Simulation summary

## scheelite-type CaMoO4 (I41/a)
rVV10 results
theoretical band gap: 3.25 eV
measured: band gap = 4.76 eV (single crystal, optical absorption edge)

## CaLiSeF (P4/nmm, #129), constrained to the SrLiSeF lattice
DD-PBE0 results
theoretical band gap: 4.41 eV

## TaSe2 (P-6m2)
rev-vdW-DF2 results
theoretical band gap: 0.00 eV
measured: TaSe2 (P63/mmc): band gap = 0 eV (a metal, no gap)

## IrAsTe (Pca21, #29), uniaxially strained by -2.25% along [010]
r2SCANh results
theoretical band gap: 1.49 eV

## Ta2NbGe3C6 (P3m1, #156)
HISS results
theoretical band gap: 0.00 eV

## NbWS5 (P21/m, #11), constrained to the NbWSe5 lattice
rev-vdW-DF2 results
theoretical band gap: 0.00 eV

## MgV5O12 (C2, #5)
HSE06 hybrid DFT results
theoretical band gap: 0.72 eV

## magnesium orthosilicate (P-3m1, #164), uniaxially strained by -0.75% along [1-100]
HSE06 hybrid DFT results
theoretical band gap: 6.66 eV
measured: unstrained Mg2SiO4 (forsterite, olivine, Pnma): band gap = 8.8 eV (approximate)